Computed values

Task: estimate the HSE06 result for a two-dimensional structure of CrSBr (Pmmn) (2 layers).
Answer: electron affinity (EA) 5.09 eV

Task: estimate the GLLB-SC result for ordered ZrGe0.5Si1.5N4 (R3m) (remark: doubtful).
Answer: m_h* (harmonic average over directions) 0.695 mₑ

Task: estimate the PBE result for a (110) film of SnSeS (about 8 Å thick ({100} on the underlying cubic axes), with O for the outermost S).
Answer: E_vac − E_VBM 5.92 eV

Task: estimate the PBEsol result for a (110) slab of CaV2O6 (C2/m) (10.3 Å film).
Answer: surface formation energy 0.52 J m-2

Q: What does PBEsol give for a (10-10) slab of palladosilicide (Pd2Si) (16.8 Å film)?
A: The WF is 4.80 eV.
Experiment gives Pd2Si (P-62m) a work function of 5.1 eV.

Q: What does AM05 give for Pb substituting for Sr in cubic SrTiO3 (Pm-3m) (1 in 7) (remark: doubtful: it includes the strain energy of another functional's geometry)?
A: The ΔE_sub is 4.32 eV.

Task: estimate the PBE result for a (010) slab of ordered Zr0.25Ti0.75N (C2/m) (6.1 Å film).
Answer: surface formation energy 2.61 J m-2

Task: estimate the PET-MAD-S 1.6 (machine-learned potential) result for a (001) slab of galena (PbS) (Fm-3m) (8.8 Å film).
Answer: surface formation energy 0.33 J m-2

Q: What does LDA give for MgCo6Si5Ge (P-6m2) (remark: doubtful: it includes the strain energy of another functional's geometry)?
A: The heat of formation is -0.41 eV atom⁻¹.

Q: What does WC give for a (11-20) slab of ordered Ga0.6Al0.4P (R3m) (3.9 Å film)?
A: The electron affinity (EA) is 3.62 eV.

Q: What does SCAN give for a neutral Zr vacancy in Li2ZrTeO6 (R3) (40-atom cell)?
A: The net spin magnetisation per cell is 4.002 μ_B and the largest on-site spin moment is 0.649 μ_B.

Q: What does r2SCAN give for the V_{Ca}^{0} defect (3-fold site) in orthorhombic Ca2Si (24-atom cell, Ca-rich)?
A: The E_f is 2.89 eV.

Q: What does r2SCAN give for a (010) slab of PtPdSi2 (P21/m) (7.1 Å film)?
A: The WF is 4.86 eV.

Task: estimate the SevenNet-l3i5+D3(BJ) (machine-learned potential) result for a (010) slab of GaAl2P3 (Cc) (5.8 Å film).
Answer: surface formation energy 1.14 J m-2

Task: estimate the PBE result for a (001) slab of ZrTa2C3 (Immm) (4.8 Å film).
Answer: WF 4.29 eV

Q: What does PBEsol give for Bi substituting for Si (site 2 of 3) in Ge7Si3 (Cm) (1 in 9)?
A: The lattice parameter along the a axis is 6.974 Å, the lattice parameter b is 4.014 Å, the unit-cell edge length c is 16.39 Å, the average nearest-neighbor distance at the 4-coordinate dopant site is 2.706 Å and the lattice volume change on a per-atom basis is 3.121 %.

Task: estimate the LDA result for the V_{Se}^{0} defect (next to 2 Mo and 1 Ta) in TaWMo2Se8 (Pmm2) (24-atom cell).
Answer: near-Fermi-level density of states (DOS, window half-width ≈ 0.4 eV) 0.226 states/eV per atom

Task: estimate the PBEsol result for Pb substituting for Al (site 2 of 5) in Al5P2As3 (R3m) (1 in 20) (remark: doubtful: the moment doesn't fit the electron count, so bands are partly filled on this k-mesh).
Answer: net spin magnetisation per cell 0.555 μ_B and largest on-site spin moment 0.063 μ_B

Task: estimate the rev-vdW-DF2 result for a (11-20) film of AlBN2 (about 7 Å thick, with Sb for the outermost N).
Answer: electron affinity (EA) 3.94 eV

Q: What does PBE+D3(BJ) give for Sb substituting for Se (next to 1 Mg and 3 Zn) in Mg3Zn3TeSe5 (P31m) (20% Sb) (remark: doubtful)?
A: The net spin magnetisation per cell is 0.165 μ_B and the largest on-site spin moment is 0.028 μ_B.

Task: estimate the HSE06 result for a (110) slab of zinc-blende SiC (15.4 Å film, hydrogen-capped).
Answer: calculated bandgap 2.60 eV
In experiments on bulk SiC (F-43m), the band gap is 2.3 eV.

Q: What does PBEsol give for CaN2 (I4/mmm)?
A: The lattice parameter along the a axis is 3.548 Å and the unit-cell edge length c is 5.914 Å.
In experiments on it, a = 3.575, c = 5.984 Å (298 K, powder X-ray diffraction).

Task: estimate the LDA result for a (10-10) slab of ZnO (11.4 Å film).
Answer: E_vac − E_VBM 6.23 eV
In the lab, it shows an ionisation energy of 7.82 eV ((10-10) face).

Q: What does LAK give for the Ge_{Si}^{0} defect (site 2 of 2) in ordered Ge0.5Si2.5N4 (I-4) (28-atom cell, from the pure elements) (remark: doubtful: it includes the strain energy of another functional's geometry)?
A: The E_f is 2.53 eV.